Simulation summary

With MACE-MPA-0 (machine-learned potential), we obtain for wurtzite BP (ε_[11-20] = +3%, uniaxial) (remark: without LO-TO splitting) an ω$_{max}$(Γ) of 503 1/cm. Experimentally, unstrained BP (zinc blende, F-43m) has a highest zone-centre phonon of 794 cm⁻¹ (300 K, Raman scattering).